DFT results

| Crystal | Space group | Functional | Remark | Result | experiment |
|---|---|---|---|---|---|
| trigonal Au7P10I | P-31m | r²SCAN | - | single-crystal elastic constant C11 151 GPa; single-crystal elastic constant C12 48.8 GPa; single-crystal elastic constant C13 47.6 GPa; single-crystal elastic constant C33 268 GPa; single-crystal elastic constant C44 21.7 GPa; single-crystal elastic constant C15 4.6 GPa | - |
| tetragonal barium trisulfide | P-42_1m | HSE06 | - | theoretical energy band gap 2.47 eV | BaS3 (P-421m): band gap 2.51 eV (nanostructure, diffuse reflectance) |
| Zr2Mn5B4 | Fmmm | r²SCAN | - | modulus of the boron nuclear quadrupole coupling e²Qq/h 1.31 MHz; max. NQR freq. (B) 0.738 MHz | - |
| Mg5Ag12Al2 | C2/m | r²SCAN | - | average Bader volume of Mg 6.6 Å^3; average Bader volume of Ag 23.5 Å^3; average Bader volume of Al 12.5 Å^3 | - |
| orthorhombic CaY3Pt2 | Pmc2_1 | r²SCAN | - | ε_1 at 633 nm -2.9; imaginary relative permittivity (2nk) at 633 nm 18 | - |
| monoclinic Ru2Ir | Cm | r²SCAN | - | ε_1 at 633 nm 5.4; imaginary relative permittivity (2nk) at 633 nm 47 | - |
| tetragonal Mn3Zn | P4/mmm | r²SCAN | metallic, and in good metals electrons carry most of the heat | Pugh's ratio B/G 1.56; longitudinal sound velocity 4.93 km s⁻¹; transverse wave speed c_T 2.90 km s⁻¹; Debye-averaged speed of sound 3.21 km s⁻¹; Debye characteristic temperature 392 K; minimum lattice thermal conductivity κ_min 1.0 W m⁻¹ K⁻¹ | - |
| monoclinic Bi2O2(AsO4) | P2_1/c | HSE06 | - | max abs(m) in O atomic spheres 0.41 Bohr magnetons | - |
| ErSF | P4/nmm | r²SCAN | - | Pugh's ratio B/G 1.85; longitudinal sound velocity 5.20 km s⁻¹; transverse wave speed c_T 2.92 km s⁻¹; Debye-averaged speed of sound 3.25 km s⁻¹; Debye characteristic temperature 387 K; minimum lattice thermal conductivity κ_min 0.98 W m⁻¹ K⁻¹ | - |
| orthorhombic CaAl2 | Imma | r²SCAN | - | PDOS(E_F) of calcium 3d orbitals per eV per atom of Ca 0.31; PDOS(E_F) of aluminum 3p orbitals per eV per atom of Al 0.21 | - |
| Ba6MgPd | Amm2 | r²SCAN | - | E_form -0.14 eV per atom | - |
| tetragonal AuInSe2 | I-42m | r2SCAN+rVV10 | - | avg. Bader charge (Au) -0.09 e; avg. Bader charge (In) 1.13 e; avg. Bader charge (Se) -0.52 e | - |